rSCAN predicts that ordered Ta0.75Nb0.25NO (Cm, #8) (remark: doubtful) has a me* of 1.68 m_0.
PBE gives hexagonal NiSe (P63/mmc) (+2% biaxial strain in the (11-20) plane) a DOS within ~0.2 eV of EF of 0.591 states/eV per atom.
PET-OMat-S (machine-learned potential) predicts that CuCd2ZnO4 (P3m1) has a VRH shear modulus G of 19.67 GPa, a Hill-averaged Young's modulus of 55.39 GPa, a C11 of 126.6 GPa, a C12 of 83.50 GPa, a C13 of 83.89 GPa and a C33 of 152.4 GPa.
MACE-MPA-0 (machine-learned potential) predicts that CdZn5S6 (P3m1) (+3% biaxial strain in the (0001) plane) has a volume of 22.1 Å3/atom.
MACE-MPA-0 (machine-learned potential) gives YScTa2O8 (P2, #3) a VRH shear modulus G of 53.04 GPa, a Hill-averaged Young's modulus of 141.8 GPa, a ν_VRH of 0.337, an isotropic aggregate VP of 5.606 km/s, an isotropic aggregate VS of 2.783 km/s and a Debye characteristic temperature from elastic data of 399.5 K.
MACE-MPA-0 (machine-learned potential) gives SrFe2PbO6 (P4/mmm, #123) a C44 of 88.49 GPa, a ν_VRH of 0.302, an isotropic aggregate VP of 6.232 km/s, an isotropic aggregate VS of 3.318 km/s and a Debye characteristic temperature from elastic data of 478.6 K.
PET-MAD-S 1.6 (machine-learned potential) predicts that PbSiGe2 (P-4m2, #115) has a volume of 26.3 Å3/atom.
PBE predicts that Si3GeGa2 (F222) has a DOS within ~0.2 eV of EF of 0.376 states/eV per atom.
LDA gives Ca4GeBr4 (P-43m, #215) a volume of 32.8 Å3/atom.
r2SCAN+rVV10 predicts that GeO (P4/nmm) (at 0.5 GPa) has a length of lattice vector a of 3.550 Å, a c lattice constant of 4.270 Å, a crystal density of 5.472 g/cc, an average nearest-neighbor distance of 2.051 Å, a shortest Ge–neighbor distance in the first coordination shell of 2.051 Å and a maximum first-shell bond length around germanium of 2.051 Å.
When BiFeO3 (R3c) is measured, the ordered moment is 3.9 μB (for Fe, give or take 0.2, including the spin that spreads onto neighbouring oxygen, at 5 K, by inelastic neutron scattering, on a single crystal). r²SCAN predicts that BiFeO3 (P4mm, #99) (P = 1 GPa) has a largest atomic spin magnetic moment of 3.931 μB.
Experiment gives unstrained ZnSe (F-43m) a volume of 22.76 Å³/atom (diffraction). PBEsol+D3(BJ)-ATM predicts that ZnSe (P4/nmm, #129) (under biaxial strain of +3% in the (001) plane) has a volume of 20.3 Å3/atom.
PET-OMat-S (machine-learned potential) predicts that Cs4ZnCl6 (Im-3m) (-3% uniaxial strain along [001]) has a volume of 43.0 Å3/atom.
PBEsol predicts that ZrAg5Sn2 (Pmm2, #25) (under biaxial strain of +1% in the (100) plane) has a volume of 19.0 Å3/atom.
r²SCAN predicts that YAlO3 (R32, #155) (under biaxial strain of +1% in the (0001) plane) has a calculated smallest valence-to-conduction band gap at the same k-point of 4.698 eV.
r²SCAN gives K2LiVS4 (Fddd) a harmonic mean of the directional hole effective masses of 1.988 m_0.